DFT results

1. Hg$_2$Zn$_3$Se$_3$Te$_2$ (Cm): PET-OMAD-S+D3(BJ) (machine-learned potential) volume 26.0 Å³ per atom
2. MgZn$_3$C$_4$N$_8$ (R-3m): HSE06 volume 10.8 Å³ per atom
3. tantalum phosphide (TaP) (P-62m): PET-MAD-S 1.6 (machine-learned potential) volume 18.0 Å³ per atom
4. AgCuAl (Imma): PBEsol volume 14.3 Å³ per atom
5. ScTaP$_2$ (P4/mmm): OFR2 volume 16.8 Å³ per atom
6. Fe$_3$Pt$_{12}$Al (P4/mmm), +2.25% biaxial strain in the (001) plane: HSE06 (remark: doubtful) volume 14.9 Å³ per atom
7. C$_2$As$_2$Te$_3$ (Pnma): rVV10 volume 30.2 Å³ per atom
8. Cd$_6$S$_2$SeTe$_3$ (Cm), +1% biaxial strain in the (001) plane: PBEsol volume 30.1 Å³ per atom
9. C10H4N4S4 (P21/c), at 2 GPa: r2SCAN+D3(BJ) volume 11.5 Å³ per atom; vs measured: C10H4N4S4 (P21/c) at ambient pressure: volume = 13.06 Å³/atom (291 K, diffraction)
10. Cr$_2$TiZr$_2$N$_5$ (R3m): PBEsol volume 9.9 Å³ per atom
11. Nb7Co6 (R-3m), +0.5% uniaxial strain along [11-20]: r2SCAN volume 14.1 Å³ per atom
12. Pt$_2$NiCu$_5$ (C2/m): PBEsol volume 12.5 Å³ per atom
13. Cd4ZnHgTe6 (P1): HSE06 volume 34.2 Å³ per atom
14. Ta11NbCr4 (Pm-3m), +2% uniaxial strain along [111]: r2SCAN volume 16.4 Å³ per atom
15. Cu$_2$InGa$_4$ (C2/m), -1.5% biaxial strain in the (100) plane: PBEsol volume 16.8 Å³ per atom
16. tantalum ditelluride (TaTe$_2$) (Pa-3): optB88-vdW volume 27.3 Å³ per atom; vs measured: TaTe2 (C2/m): volume = 26.32 Å³/atom (diffraction)
17. Zr$_5$Ge$_3$ (P6$_3$/mcm): PBEsol volume 19.3 Å³ per atom
18. D0a MoNi$_3$, +0.8% biaxial strain in the (001) plane: PBEsol volume 11.5 Å³ per atom; vs measured: unstrained MoNi3 (Pmmn): volume = 11.90 Å³/atom (diffraction)
19. PtTe2 (P-3m1), -1% biaxial strain in the (0001) plane: PET-OMat-S (machine-learned potential) volume 26.0 Å³ per atom; vs measured: unstrained PtTe2 (P-3m1): volume = 24.43 Å³/atom (diffraction)
20. CaGa$_2$Se$_2$Te$_2$ (Cccm), +1.2% biaxial strain in the (001) plane: PET-OMAD-S (machine-learned potential) volume 27.9 Å³ per atom
21. TiMo2NbTe8 (Pmm2): rev-vdW-DF2 volume 25.9 Å³ per atom
22. Ca$_2$CuGa$_3$Al$_4$ (P-4m2): HSE06 volume 19.5 Å³ per atom
23. Ni2CuSn (Fm-3m): LDA volume 12.4 Å³ per atom; vs measured: volume = 13.05 Å³/atom (diffraction)
24. C$_6$H$_7$FO$_3$ (P1): rVV10 volume 8.1 Å³ per atom; vs measured: volume = 8.39 Å³/atom (150 K, diffraction)
25. Pb$_5$STe$_2$Se$_2$ (Imm2): PBEsol volume 29.9 Å³ per atom
26. LiHg$_2$AlSe$_4$ (I-42m): PET-OMat-S (machine-learned potential) volume 27.1 Å³ per atom
27. Sn$_3$Ge$_2$Si$_7$ (Cm): PET-OMat-S (machine-learned potential) volume 24.3 Å³ per atom
28. ScCoZn (Imma), -2% biaxial strain in the (100) plane: SevenNet-0 (machine-learned potential) volume 14.9 Å³ per atom
29. Sn$_4$PbTe$_5$ (I4/mmm): PBEsol volume 31.6 Å³ per atom
30. TaPt8 (I4/mmm): GFN1-xTB (tight binding) volume 16.6 Å³ per atom
31. Pt$_3$Au (Cmmm): PET-OMAD-S (machine-learned potential) volume 15.4 Å³ per atom
32. AgAuGa$_2$Se$_4$ (I-4): HSE06 volume 24.8 Å³ per atom